Simulation summary

1. ScAlO3 perovskite (space group Pnma): rVV10 second-order elastic constant C$_{33}$ 376 GPa, second-order elastic constant C$_{44}$ 113 GPa, second-order elastic constant C$_{66}$ 148 GPa
2. tetragonal tungsten silicide: vdW-DF-cx second-order elastic constant C$_{33}$ 549 GPa, second-order elastic constant C$_{44}$ 206 GPa, second-order elastic constant C$_{66}$ 210 GPa [experiment: C33 = 552.3 GPa, C44 = 211.6 GPa, C66 = 217.5 GPa]
3. Ti$_2$InC (space group P6$_3$/mmc): DFT-r2SCAN second-order elastic constant C$_{33}$ 266 GPa, second-order elastic constant C$_{44}$ 93.2 GPa, second-order elastic constant C$_{66}$ 117 GPa
4. Ta$_2$AlC MAX phase: r2SCANh second-order elastic constant C$_{33}$ 357 GPa, second-order elastic constant C$_{44}$ 164 GPa, second-order elastic constant C$_{66}$ 105 GPa
5. zircon-type LuPO4 (space group I41/amd): HSE06+D3 second-order elastic constant C$_{33}$ 404 GPa, second-order elastic constant C$_{44}$ 87.6 GPa, second-order elastic constant C$_{66}$ 22.2 GPa [experiment: C33 = 382 GPa (Brillouin scattering), C44 = 84.6 GPa (Brillouin scattering), C66 = 21.7 GPa (Brillouin scattering)]
6. hcp scandium (space group P6$_3$/mmc): PBE+D3 second-order elastic constant C$_{33}$ 108 GPa, second-order elastic constant C$_{44}$ 32.8 GPa, second-order elastic constant C$_{66}$ 34.5 GPa [experiment: C33 = 107 GPa (hcp, 300 K), C44 = 27.7 GPa (α, hcp, 300 K), C66 = 26.8 GPa (hcp, single crystal, 298 K)]
7. lanthanum hexaboride (space group Pm$\bar{3}$m): PBE+D3 second-order elastic constant C$_{33}$ 492 GPa, second-order elastic constant C$_{44}$ 94.7 GPa, second-order elastic constant C$_{66}$ 94.7 GPa [experiment: C44 = 84 GPa (single crystal, 200 K, ultrasonic)]
8. HgIn$_2$Te$_4$ (space group I$\bar{4}$2m): BLYP second-order elastic constant C$_{33}$ 24.8 GPa, second-order elastic constant C$_{44}$ 12.1 GPa, second-order elastic constant C$_{66}$ 18.0 GPa [experiment: C33 = 44.7 GPa (defect stannite, single crystal, 77 K or room temperature, ultrasonic pulse superposition), C44 = 21.4 GPa (defect stannite, single crystal, 77 K, ultrasonic), C66 = 24.1 GPa (defect stannite, single crystal, 77 K or room temperature, ultrasonic pulse superposition)]
9. eitelite Na$_2$Mg(CO$_3$)$_2$: DFT-r2SCAN second-order elastic constant C$_{33}$ 108 GPa, second-order elastic constant C$_{44}$ 25.3 GPa, second-order elastic constant C$_{66}$ 68.4 GPa
10. perovskite sodium magnesium trifluoride (space group Pnma): HSEsol second-order elastic constant C$_{33}$ 130 GPa, second-order elastic constant C$_{44}$ 41.9 GPa, second-order elastic constant C$_{66}$ 47.4 GPa
11. orthorhombic perovskite lanthanum gallium oxide: r2SCAN+D3 second-order elastic constant C$_{33}$ 341 GPa, second-order elastic constant C$_{44}$ 107 GPa, second-order elastic constant C$_{66}$ 92.2 GPa
12. Zr2SnC MAX phase (space group P63/mmc): HSE06+D3 second-order elastic constant C$_{33}$ 273 GPa, second-order elastic constant C$_{44}$ 116 GPa, second-order elastic constant C$_{66}$ 101 GPa
13. 1T-titanium(IV) selenide: AM05 second-order elastic constant C$_{33}$ 9.1 GPa, second-order elastic constant C$_{44}$ 6.4 GPa, second-order elastic constant C$_{66}$ 40.8 GPa [experiment: C33 = 39 GPa, C44 = 14.3 GPa, C66 = 39 GPa (trigonal, single crystal, inelastic neutron scattering)]
14. C (space group Fd-3m): rev-vdW-DF2 second-order elastic constant C$_{33}$ 1054 GPa, second-order elastic constant C$_{44}$ 562 GPa, second-order elastic constant C$_{66}$ 562 GPa [experiment: C44 = 576 GPa (cubic, single crystal)]
15. NaClO3 (space group P213): vdW-DF2 second-order elastic constant C$_{33}$ 58.1 GPa, second-order elastic constant C$_{44}$ 13.7 GPa, second-order elastic constant C$_{66}$ 13.7 GPa [experiment: C44 = 12 GPa (single crystal, diffuse X-ray scattering)]
16. antifluorite diberyllium boride: AM05 second-order elastic constant C$_{33}$ 266 GPa, second-order elastic constant C$_{44}$ 135 GPa, second-order elastic constant C$_{66}$ 135 GPa
17. GdPdBi (space group F-43m): optB86b-vdW second-order elastic constant C$_{33}$ 132 GPa, second-order elastic constant C$_{44}$ 36.9 GPa, second-order elastic constant C$_{66}$ 36.9 GPa
18. sinoite (disilicon dinitride oxide): RPBE second-order elastic constant C$_{33}$ 311 GPa, second-order elastic constant C$_{44}$ 130 GPa, second-order elastic constant C$_{66}$ 73.2 GPa
19. cubic perovskite thallium manganese trichloride (space group Pm$\bar{3}$m): DFT-HSE06 second-order elastic constant C$_{33}$ 60.6 GPa, second-order elastic constant C$_{44}$ 16.2 GPa, second-order elastic constant C$_{66}$ 16.2 GPa
20. calcia: vdW-DF2 second-order elastic constant C$_{33}$ 202 GPa, second-order elastic constant C$_{44}$ 75.3 GPa, second-order elastic constant C$_{66}$ 75.3 GPa [experiment: C44 = 81 GPa (single crystal, single-crystal ultrasonics)]
21. dinickel silicide (space group Pnma): DFT-r2SCAN second-order elastic constant C$_{33}$ 362 GPa, second-order elastic constant C$_{44}$ 63.0 GPa, second-order elastic constant C$_{66}$ 79.3 GPa
22. palladium monohydride (space group Fm$\bar{3}$m): revTPSS second-order elastic constant C$_{33}$ 247 GPa, second-order elastic constant C$_{44}$ 67.5 GPa, second-order elastic constant C$_{66}$ 67.5 GPa
23. alunite (KAl$_3$(SO$_4$)$_2$(OH)$_6$): revPBE+D3 second-order elastic constant C$_{33}$ 70.0 GPa, second-order elastic constant C$_{44}$ 46.5 GPa, second-order elastic constant C$_{66}$ 68.8 GPa
24. gamma-CuI (space group F-43m): AM05 second-order elastic constant C$_{33}$ 58.6 GPa, second-order elastic constant C$_{44}$ 25.2 GPa, second-order elastic constant C$_{66}$ 25.2 GPa [experiment: C44 = 18.2 GPa (sphalerite)]